{"formula": "VH", "sg": "Cccm", "case": "on the lattice of TaH", "xc": "r²SCAN", "electronic density of states near the Fermi level (within about 0.2 eV) [states/eV per atom]": 0.412, "average band velocity magnitude at EF [10⁵ m/s]": 3.458}
{"formula": "magnesium cadmium telluride (Mg2Cd3Te5)", "sg": "I-4m2, #119", "xc": "HSE06", "computed band gap Eg [eV]": 2.14, "experiment": "Cd0.6Mg0.4Te (alloy, F-43m): band gap 2.35 eV (film, 5 K)"}
{"formula": "Cr-Pd compound CrPd4", "sg": "I4/m, #87", "xc": "r2SCAN+rVV10", "remark": "not the ground state", "electronic density of states near the Fermi level (within about 0.2 eV) [states/eV per atom]": 1.174, "spin polarization P close to the Fermi level [%]": 70.54, "largest on-site spin moment [μB]": 3.491}
{"formula": "Ti3VMo2Ru2N4", "sg": "C2, #5", "xc": "LDA", "remark": "doubtful: it includes the strain energy of another functional's geometry", "E_mix (ref. Ti2MoRuN2 and V2MoRuN2, both Imm2) [meV per atom]": 4.715}
{"formula": "strontium manganese tin germanide (Sr4Mn4SnGe3)", "sg": "I4mm, #107", "xc": "PBEsol", "remark": "not the ground state", "E_form [eV per atom]": -0.23}
{"formula": "sodium rubidium rhodium chloride (Na2RbRhCl6)", "sg": "R3, #146", "xc": "PET-OMat-S+D3(BJ) (machine-learned potential)", "bulk elastic modulus [GPa]": 18}
{"formula": "magnesium tin telluride (Mg2SnTe3)", "sg": "Immm, #71", "xc": "PBEsol", "calculated density [g cm⁻³]": 5.475, "average nearest-neighbour interatomic distance [Å]": 2.975, "a-axis lattice constant [Å]": 4.277, "b-axis lattice constant [Å]": 6.101, "unit-cell edge length c [Å]": 12.79, "average of the 6 shortest interatomic distances from the Mg site [Å]": 3.000}
{"formula": "Ti-Ni-Al compound Ti2Ni3Al", "sg": "P4/mmm, #123", "case": "in the unit cell of Ti2Ru3Al", "xc": "MS-PBEl", "electronic density of states near the Fermi level (within about 0.2 eV) [states/eV per atom]": 0.982}
{"formula": "Ti-W-Ir compound Ti4WIr3", "sg": "I4/mmm, #139", "xc": "HISS", "computed band gap Eg [eV]": 0.00}
{"formula": "Cs2Ba2AsSb", "sg": "P4mm, #99", "xc": "TM", "remark": "doubtful", "hole effective mass (harmonic mean over directions) [m_0]": 0.932}
{"formula": "SnPb4Se4Te", "sg": "R3m", "xc": "rVV10", "remark": "doubtful", "hole effective mass (harmonic mean over directions) [m_0]": 0.115}
{"formula": "Ta-Al-W-Ti compound Ta2AlW6Ti3", "sg": "Imm2, #44", "xc": "HSEsol", "volume per atom [Å³/atom]": 16.0}